Cl₄CsK₂Rb (space group P2/m), neutral antisite Rb on the Cs sublattice, simulation box of 32 atoms by HSE06 => calculated maximum bandgap in the neighbourhood of the Fermi energy 6.227 eV, calculated HOMO-LUMO gap 6.227 eV
ilmenite-type O₃SnZn (space group R3̄), substitutional Nb impurity at the Sn site, substituted fraction x = 1/8 by HSE06 => calculated maximum bandgap in the neighbourhood of the Fermi energy 3.290 eV, calculated HOMO-LUMO gap 0.000 eV [lab value: undoped O3SnZn (R-3): optical gap = 3.7 eV (at an unstated temperature, by optical absorption)]
Cu₂HgSnTe₄ (space group I4̄2m) by r2SCANh => calculated maximum bandgap in the neighbourhood of the Fermi energy 0.446 eV, calculated HOMO-LUMO gap 0.446 eV
Cd5Se2Te3 (space group Cm), Sb substituting for Se, 1 in 6 by GGA-PBEsol => calculated maximum bandgap in the neighbourhood of the Fermi energy 0.269 eV, calculated HOMO-LUMO gap 0.000 eV [lab value: undoped CdSe0.4Te0.6 (alloy): band gap = 1.32 eV (minimum of gap versus composition)]
SiGe (space group Pmmn) by r2SCAN+SOC => calculated maximum bandgap in the neighbourhood of the Fermi energy 0.366 eV, calculated HOMO-LUMO gap 0.366 eV [lab value: Si0.5Ge0.5 (alloy, amorphous): optical gap = 1.43 eV (film, hydrogenated a-Si,Ge:H, about 50 at.% Ge, magnetron sputtered, Tauc plot)]
AgNb₃O₈ (space group Cm), substitutional S impurity at the O site (site 7 of 8), doped with 4.17% sulfur by GAM => calculated maximum bandgap in the neighbourhood of the Fermi energy 1.989 eV, calculated HOMO-LUMO gap 1.989 eV
scheelite-type GeO₄Zr by DD-r2SCANH => calculated maximum bandgap in the neighbourhood of the Fermi energy 6.743 eV, calculated HOMO-LUMO gap 6.743 eV
BGaO₄Pb (space group Pnma) by HSE06 => calculated maximum bandgap in the neighbourhood of the Fermi energy 4.306 eV, calculated HOMO-LUMO gap 4.306 eV
F₆NaSrV (space group P312), neutral vacancy on the F sublattice, simulation box of 27 atoms by GGA-PBEsol => calculated maximum bandgap in the neighbourhood of the Fermi energy 4.649 eV, calculated HOMO-LUMO gap 0.000 eV
BaO₆V₂ (space group C222), substitutional Nb impurity at the vanadium site (site 1 of 2), substituted fraction x = 1/6 by DD-r2SCANH => calculated maximum bandgap in the neighbourhood of the Fermi energy 5.820 eV, calculated HOMO-LUMO gap 5.820 eV
Ag3SI (space group R3), Te substituting for I, 1 in 9 by HSE06 => calculated maximum bandgap in the neighbourhood of the Fermi energy 0.945 eV, net μ_spin per cell 1 Bohr magnetons, maximum site-projected spin moment 0.292 Bohr magnetons [lab value: undoped Ag3SI (β, Pm-3m): optical gap = 1.11 eV (298 K, annealed, photoacoustic spectroscopy)]
AsBiO₅Sr (space group P1̄), neutral vacancy on the Sr sublattice, simulation box of 32 atoms by PBE0 => calculated maximum bandgap in the neighbourhood of the Fermi energy 3.332 eV, calculated HOMO-LUMO gap 1.363 eV, net μ_spin per cell 2 Bohr magnetons, maximum site-projected spin moment 0.340 Bohr magnetons
Ti5Pt3Ni2Ge5 (space group C2) by HISS => calculated maximum bandgap in the neighbourhood of the Fermi energy 1.033 eV, calculated HOMO-LUMO gap 1.033 eV
α-MnMoO4 (space group C2/m), Co substituting for Mn (site 2 of 2), 1 in 4 by HSE06 (remark: not the ground state) => calculated maximum bandgap in the neighbourhood of the Fermi energy 2.882 eV, calculated HOMO-LUMO gap 2.882 eV, net μ_spin per cell 18 Bohr magnetons, maximum site-projected spin moment 4.547 Bohr magnetons
RbLiSiF6 (space group P312), neutral O interstitial, 27-atom cell by DD-r2SCANH => calculated maximum bandgap in the neighbourhood of the Fermi energy 12.11 eV, calculated HOMO-LUMO gap 12.11 eV
Cd₂SSe (space group Pmm2) by M06-SX => calculated maximum bandgap in the neighbourhood of the Fermi energy 1.746 eV, calculated HOMO-LUMO gap 1.746 eV
Cd₂Mg₂S₅Zn (space group Imm2) by r²SCAN => calculated maximum bandgap in the neighbourhood of the Fermi energy 2.518 eV, calculated HOMO-LUMO gap 2.518 eV
Nb2FePtSn2 (space group Fdd2) by HISS => calculated maximum bandgap in the neighbourhood of the Fermi energy 1.330 eV, calculated HOMO-LUMO gap 1.330 eV
GaInN₅OSc₄ (space group P1), close dopant pair by r²SCAN => calculated maximum bandgap in the neighbourhood of the Fermi energy 1.548 eV, calculated HOMO-LUMO gap 0.000 eV
Cd2Zn2SeTe3 (space group Pm) by HSE06 => calculated maximum bandgap in the neighbourhood of the Fermi energy 1.653 eV, calculated HOMO-LUMO gap 1.653 eV
clausthalite (PbSe) by AM05 => calculated maximum bandgap in the neighbourhood of the Fermi energy 0.441 eV, calculated HOMO-LUMO gap 0.441 eV [lab value: band gap = 0.28 eV (cubic)]
CdMgS₂ (space group P4̄m2), substitutional Al impurity at the Mg site, substituted fraction x = 1/8 by HSE06 => calculated maximum bandgap in the neighbourhood of the Fermi energy 2.726 eV, calculated HOMO-LUMO gap 0.000 eV
YWN3 (space group R3c), neutral Y-on-W antisite, 40-atom cell by DD-r2SCANH => calculated maximum bandgap in the neighbourhood of the Fermi energy 1.222 eV, calculated HOMO-LUMO gap 0.691 eV, net μ_spin per cell 3 Bohr magnetons, maximum site-projected spin moment 0.466 Bohr magnetons
Cl₂KTl (space group R3̄m), neutral interstitial H atom, simulation box of 28 atoms by DD-PBE0 => calculated maximum bandgap in the neighbourhood of the Fermi energy 4.436 eV, calculated HOMO-LUMO gap 4.436 eV, net μ_spin per cell 1 Bohr magnetons